Simulation summary

PET-OMat-S (machine-learned potential) predicts that Pb2FeHgO4 in P4/mmm (remark: without LO-TO splitting) has an ω_max(Γ) of 599 cm-1. PBE gives scandium niobate in Cmmm, orthorhombic (+1.5% strain along the [100] axis, no transverse cell relaxation) (remark: without LO-TO splitting) an ω_max(Γ) of 751 cm-1. SevenNet-0 (machine-learned potential) gives ScPb2TaO6 in P4/mmm (remark: without LO-TO splitting) an ω_max(Γ) of 735 cm-1. Experimentally, ScPb2TaO6 (Fm-3m) has a highest zone-centre phonon of 823 cm⁻¹ (single crystal, Raman scattering). PET-OMat-S (machine-learned potential) gives hcp yttrium in P6_3/mmc, hexagonal (uniaxially strained by -0.75% along [11-20]) (remark: without LO-TO splitting) an ω_max(Γ) of 139 cm-1. r2SCAN gives ZrNbCN in P4/mmm, tetragonal (remark: without LO-TO splitting) an ω_max(Γ) of 575 cm-1. PBEsol predicts that Ag2VNbO6 in Fm-3m (on the lattice of Na2VNbO6) (remark: without LO-TO splitting) has an ω_max(Γ) of 914 cm-1. PBE predicts that WC-type MoN in P-6m2 (+3% biaxial strain in the (0001) plane, other dimensions held) (remark: without LO-TO splitting) has an ω_max(Γ) of 430 cm-1. PBE gives zinc-blende iron mononitride (remark: without LO-TO splitting) an ω_max(Γ) of 626 cm-1. PBE+D3(BJ) predicts that ordered In0.75Ga0.25Te0.25Se0.75 in P3m1, trigonal (1 GPa) (remark: without LO-TO splitting) has an ω_max(Γ) of 254 cm-1. PBE gives ordered Mg0.5Cd0.5Te in P4/mmm, tetragonal (remark: without LO-TO splitting) an ω_max(Γ) of 132 cm-1. PET-OMat-S (machine-learned potential) gives tetragonal PbTiO3 in P4mm (+1.6% uniaxial strain along [001], other dimensions held) (remark: without LO-TO splitting) an ω_max(Γ) of 763 cm-1. In the lab, unstrained PbTiO3 (tetragonal perovskite, P4mm) shows a highest zone-centre phonon of 626.8 cm⁻¹ (ceramic, 300 K, unpolarised Raman). PET-OMat-S (machine-learned potential) predicts that Cu2Mn2AsSb in P4mm (remark: without LO-TO splitting) has an ω_max(Γ) of 200 cm-1. PET-OMAD-S (machine-learned potential) gives ZrNb3Si4 in Pmm2, orthorhombic (remark: without LO-TO splitting) an ω_max(Γ) of 431 cm-1. PBE gives cubic zirconium oxide (2 GPa) (remark: without LO-TO splitting) an ω_max(Γ) of 556 cm-1. When ZrO2 (monoclinic, P21/c) at ambient pressure is measured, the highest zone-centre phonon is 757 cm⁻¹ (highest Raman-active mode, Raman spectroscopy). PET-OMAD-S (machine-learned potential) predicts that CdSiPSb in R3m, rhombohedral (remark: without LO-TO splitting) has an ω_max(Γ) of 328 cm-1. SevenNet-l3i5 (machine-learned potential) gives Ba2CuS3 in P-6, hexagonal (remark: without LO-TO splitting) an ω_max(Γ) of 316 cm-1. PET-OMAD-S (machine-learned potential) predicts that HfSnO4 in Cmmm, orthorhombic (uniaxially strained by +2.4% along [100]) (remark: without LO-TO splitting) has an ω_max(Γ) of 730 cm-1. PET-MAD-S 1.6 (machine-learned potential) predicts that YGaAlN3 in Imm2, orthorhombic (remark: without LO-TO splitting) has an ω_max(Γ) of 657 cm-1. MACE-MPA-0 (machine-learned potential) predicts that FePtNi in Imm2, orthorhombic (remark: without LO-TO splitting) has an ω_max(Γ) of 210 cm-1. PET-OMat-S (machine-learned potential) gives SnC5Si2 in Cm, monoclinic (remark: without LO-TO splitting) an ω_max(Γ) of 979 cm-1. rigid-ion Morse (force field) gives ordered Ba0.5Ca0.5ZrO3 in Amm2, orthorhombic (remark: without LO-TO splitting) an ω_max(Γ) of 911 cm-1. r2SCAN+rVV10 predicts that ZnSnO2 in P4mm (at 2 GPa) (remark: without LO-TO splitting) has an ω_max(Γ) of 562 cm-1. MS2 predicts that wurtzite AlAs in P63mc (remark: without LO-TO splitting) has an ω_max(Γ) of 373 cm-1. Experiment gives AlAs (zinc blende, F-43m) a highest zone-centre phonon of 363 cm⁻¹ (Raman). PET-MAD-S 1.6 (machine-learned potential) predicts that Al5C3P in P6_3mc, hexagonal (remark: without LO-TO splitting) has an ω_max(Γ) of 880 cm-1. r2SCAN predicts that ordered Sn0.5Ge0.5S0.5Se0.5 in R3m, rhombohedral (remark: without LO-TO splitting) has an ω_max(Γ) of 235 cm-1. PBEsol gives silver chromium disulfide in R3m, rhombohedral (+2% biaxial strain parallel to (0001), zero out-of-plane strain) (remark: without LO-TO splitting) an ω_max(Γ) of 362 cm-1. PET-OMAD-S (machine-learned potential) predicts that WReO6 in P4/mmm (remark: without LO-TO splitting) has an ω_max(Γ) of 982 cm-1. MACE-MPA-0 (machine-learned potential) gives B2 nickel monoaluminide in Pm-3m, cubic (remark: without LO-TO splitting) an ω_max(Γ) of 275 cm-1. PET-OMAD-S+D3(BJ) (machine-learned potential) gives gray selenium (Se) (-4.5% strain along the [1-100] axis, no transverse cell relaxation) (remark: without LO-TO splitting) an ω_max(Γ) of 222 cm-1. In experiments on unstrained Se (trigonal, P3121), the highest zone-centre phonon is 237 cm⁻¹ (A1 Raman). PET-OMat-S (machine-learned potential) predicts that La4CdOS6 in P6_3mc, hexagonal (remark: without LO-TO splitting) has an ω_max(Γ) of 358 cm-1. PET-OMAD-S (machine-learned potential) gives Sn4C3Ge in P-4m2, tetragonal (remark: without LO-TO splitting) an ω_max(Γ) of 573 cm-1. MACE-MPA-0 (machine-learned potential) gives HgSb3 in Pm-3m, cubic (using the HgBi3 cell parameters) (remark: without LO-TO splitting) an ω_max(Γ) of 42 cm-1.